{"formula": "hafnium carbide", "sg": "P63mc", "xc": "MACE-MPA-0 (machine-learned potential)", "mean atomic volume [Å³/atom]": 15.8}
{"formula": "Hf3TiO8", "sg": "I-42m", "xc": "DFT (PBE)", "mean atomic volume [Å³/atom]": 11.1}
{"formula": "willemite-II silicon nitride", "sg": "I-43d", "case": "-0.5% equibiaxial strain in (001)", "measured": "unstrained Si3N4 (P63/m): volume 10.39 Å³/atom (200 K, diffraction)", "xc": "PW91", "mean atomic volume [Å³/atom]": 9.7}
{"formula": "Cd2SiGeO6", "sg": "R3", "xc": "DFT (PBE)", "mean atomic volume [Å³/atom]": 11.3}
{"formula": "tin nitride", "sg": "P31c", "xc": "r2SCAN meta-GGA", "mean atomic volume [Å³/atom]": 16.9}
{"formula": "SnMo3S8", "sg": "Imm2", "xc": "PBE+D3(BJ)", "mean atomic volume [Å³/atom]": 18.5}
{"formula": "K2NiF4-type dicalcium silicate", "case": "+2% equibiaxial strain in (110)", "measured": "unstrained Ca2SiO4 (P21/c): volume 12.36 Å³/atom (diffraction)", "xc": "DFT (PBEsol)", "mean atomic volume [Å³/atom]": 10.9}
{"formula": "Sn2GeTe3", "sg": "P-3m1", "case": "uniaxially strained by +2% along [0001]", "xc": "DFT (PBE)", "mean atomic volume [Å³/atom]": 30.9}